InAl2Sb3 (space group Imm2) by DFT-PBEsol -> calculated lowest direct bandgap 0.799 eV
HfMg2O4 (space group Fd-3m, No. 227), under 8 GPa pressure by DFT-HSE06 -> calculated lowest direct bandgap 6.579 eV
2H-WSe2 (space group P63/mmc) by DFT-HSE06 -> calculated lowest direct bandgap 1.944 eV [observed: smallest direct gap 1.69 eV (as the energy of the A exciton, extrapolated to 0 K, by reflectance contrast spectroscopy, on a flake 20 nm thick)]
CaLi2Na2P2 (space group R-3m, No. 166), -2.4% axial strain in the [1-100] direction by RS-DDH -> calculated lowest direct bandgap 2.095 eV